| formula | space group | theory | atomic volume [Å3/atom] | measured |
|---|---|---|---|---|
| hexagonal TiS | P6₃/mmc, No. 194 | AM05 | 14.2 | volume 15.18 Å³/atom (diffraction) |